Simulation summary

At the HISS level, Hf4Co3Au (space group Pm) (remark: doubtful: it relaxed to a cell whose proportions differ from the given one's by over 8%) shows a calculated band gap of 0.00 eV. At the PBEsol level, rhombohedral FeV3Nb2 (space group R-3m) (+1.6% biaxial strain in the (0001) plane) shows a volume of 14.4 Å³/atom. At the PBEsol level, monoclinic Pd8SbP2 (space group C2/m) shows an elastic Debye temperature of 269.3 K. According to PBEsol, tetragonal Fe2UGe2 (space group I4/mmm) (remark: doubtful) has a magnetic moment of 0.18 μB/atom. According to r²SCAN, rhombohedral SnCdK2I6 (space group R3) has a density of 4.148 g/cm³, a mean distance to the nearest neighbour of 3.127 Å, a lattice constant a of 8.404 Å, a lattice constant c of 21.03 Å and a mean distance from the I site to its 4 nearest neighbours of 3.341 Å. According to PET-OMat-S (machine-learned potential), tetragonal Al7NSb6 (space group I-4m2) has a formation energy of -0.09 eV/atom. According to r²SCAN, tetragonal AgZn2Au (space group P4/mmm) has a density of states within about 0.2 eV of the Fermi level of 0.232 states/eV per atom, a mean Fermi velocity of 14.16 10⁵ m/s, a shear modulus (Hill average) of 24.89 GPa, a Young's modulus (Hill average) of 69.83 GPa, an elastic constant C11 of 127.8 GPa and an elastic constant C12 of 116.9 GPa. Experimentally, C8H6N2S6 (P21/c) at ambient pressure has a volume of 13.60 Å³/atom (150 K, diffraction). At the HSE06+D3 level, C8H6N2S6 (space group P21/c) (at 2 GPa) shows a volume of 12.3 Å³/atom. In the lab, unstrained SnCa3O (Pm-3m) shows a volume of 22.59 Å³/atom (diffraction). According to PBE0, antiperovskite SnCa3O (space group Pm-3m) (-1.5% biaxial strain in the (110) plane) has a volume of 22.0 Å³/atom. According to TM, orthorhombic NiTa4 (space group Fmmm) has a density of states within about 0.2 eV of the Fermi level of 1.115 states/eV per atom. According to mBEEF, CaWSe4 (space group P2/c) has a calculated band gap of 0.25 eV. At the SCAN+rVV10 level, orthorhombic ordered NbMo0.5W0.5PtAl5 (space group Fmm2) shows a density of states within about 0.4 eV of the Fermi level of 0.416 states/eV per atom. Experiment gives unstrained HfN (Fm-3m) a band gap of 0 eV (a metal, no gap). At the GW (G0W0 from PBE) level, hexagonal hafnium nitride (space group P63/mmc) (-2.25% uniaxial strain along [0001]) shows a calculated band gap of 0.00 eV. At the OFR2 level, tetragonal antimony oxybromide (space group P4/nmm) (+1.5% biaxial strain in the (001) plane) shows an electron effective mass of 0.35 m_e. At the HSE06 level, orthorhombic AlCdF5 (space group Immm) shows a calculated smallest direct gap of 7.090 eV. According to rVV10, 1T-platinum disulfide (+3% biaxial strain in the (10-10) plane) (remark: doubtful: the gap is so narrow that the bands may be inverted) has an electron effective mass of 0.28 m_e. According to LDA, tetragonal Mn8Ge (space group I4/mmm) (-0.8% biaxial strain in the (001) plane) has a density of states within about 0.2 eV of the Fermi level of 1.233 states/eV per atom. According to vdW-DF-C09, MgHg3S4 (space group C2/m) (on the lattice of MgHg3Se4) has a calculated band gap of 0.83 eV. According to r2SCAN0, tetragonal ordered Hg0.5Cd0.5Se0.5Te0.5 (space group P-4m2) has a calculated band gap of 1.31 eV. At the PBEsol level, hexagonal Sn2CoLa6 (space group P-62m) (+0.75% biaxial strain in the (0001) plane) shows a density of states within about 0.2 eV of the Fermi level of 1.264 states/eV per atom, an energy relative to the unstrained cell of 0.573 meV/atom and a mean in-plane stress, positive in tension of 0.392 GPa. At the r²SCAN level, tetragonal ordered In0.75Al0.25Sb (space group P4/mmm) shows a formation energy of -0.02 eV/atom. At the WC level, antiperovskite SnSr3O shows a longitudinal speed of sound in a polycrystal of 4.507 km/s, a transverse speed of sound in a polycrystal of 2.797 km/s and an elastic Debye temperature of 308.5 K. According to PBEsol, Mn3CoGa4 (space group P4/mmm) has a volume of 12.6 Å³/atom. At the HSE06 level, SnSi2C2 (space group R3m) shows a density of states within about 0.2 eV of the Fermi level of 0.092 states/eV per atom.